First-principles data

Q: What does rev-vdW-DF2 give for anti-CdCl2-type diyttrium carbide?
A: The V/N is 22.5 Å³ per atom.
Experimentally, it has a volume of 22.71 Å³/atom (diffraction).

Task: estimate the r²SCAN+rVV10 result for cubic silver molybdate.
Answer: V/N 14.1 Å³ per atom
Experiment gives it a volume of 14.45 Å³/atom (298 K, diffraction).

Q: What does r²SCAN give for Pb3 Y5 [P63/mcm]?
A: The V/N is 29.4 Å³ per atom.

Task: estimate the r²SCAN result for fcc calcium.
Answer: V/N 43.1 Å³ per atom
When Ca (Fm-3m) is measured, the volume is 43.34 Å³/atom (diffraction).

Q: What does HSE give for KY(TeO3)2 [Pnma]?
A: The V/N is 18.2 Å³ per atom.
When it is measured, the volume is 17.39 Å³/atom (298 K, diffraction).

Q: What does AM05 give for Ba3 Se7 Th1 [Imm2]?
A: The V/N is 31.0 Å³ per atom.

Q: What does revPBE+D3 give for EuO [Fm-3m]?
A: The V/N is 15.8 Å³ per atom.
As measured, it has a volume of 17.01 Å³/atom (diffraction).

Task: estimate the vdW-DF3-opt2 result for empressite (AgTe).
Answer: V/N 25.8 Å³ per atom
Experimentally, it has a volume of 25.74 Å³/atom (diffraction).

Task: estimate the revPBE+D3 result for Gd1 Pd1 [Cmcm].
Answer: V/N 21.7 Å³ per atom
When Gd1 Pd1 (Cmcm) is measured, the volume is 22.41 Å³/atom (diffraction).

Q: What does AM05 give for zincblende manganese sulfide?
A: The V/N is 19.4 Å³ per atom.
In the lab, it shows a volume of 21.95 Å³/atom (diffraction).

Task: estimate the optB86b-vdW result for C15b ZrNi5.
Answer: V/N 12.3 Å³ per atom

Q: What does LAK give for Na6 O1 S8 Si3 [P21/c]?
A: The V/N is 21.7 Å³ per atom.

Task: estimate the vdW-DF3-opt2 result for C14 Laves phase HfMn2.
Answer: V/N 13.7 Å³ per atom
When it is measured, the volume is 14.79 Å³/atom (diffraction).

Q: What does rVV10 give for linnaeite (tricobalt tetrasulfide)?
A: The V/N is 14.9 Å³ per atom.
In experiments on it, the volume is 14.91 Å³/atom (diffraction).

Q: What does optB86b-vdW give for ferric selenite [P63/m]?
A: The V/N is 14.1 Å³ per atom.
In the lab, it shows a volume of 14.04 Å³/atom (293 K, diffraction).

Task: estimate the HSE result for iodine monochloride [P21/c] (remark: it relaxed far from the starting structure).
Answer: V/N 45.0 Å³ per atom
Experiment gives it a volume of 35.72 Å³/atom (diffraction).